Calculated properties

NiPr2Sn6 (Cmmm) / r²SCAN / bulk modulus: 65 GPa
half-Heusler TaFeSb (F-43m) / r2SCAN+rVV10 / formation energy: -0.20 eV/atom
CeO48PoSr23Te7 (P-1) / r2SCANh / theoretical band gap: 1.72 eV
Bi2Se3 (P63mc) / vdW-DF3-opt2 / volume: 29.1 Å³/atom [expt.: Bi2Se3 (R-3m): volume = 28.38 Å³/atom (diffraction)]
Al4C5Si2 (P21/c) / HSEsol / formation energy: -0.21 eV/atom
S3SnZr (Pnma) / DD-r2SCANH with spin-orbit coupling / theoretical band gap: 1.70 eV [expt.: band gap = 1.21 eV (powder, optical measurement)]
Al2Ge2ReW (P4mm), (110) surface / DFT-LDA / work function: 4.67 eV
Cl6K2PbSn (P21/c), (130) surface / r2SCAN+rVV10 / surface energy: 0.27 J/m2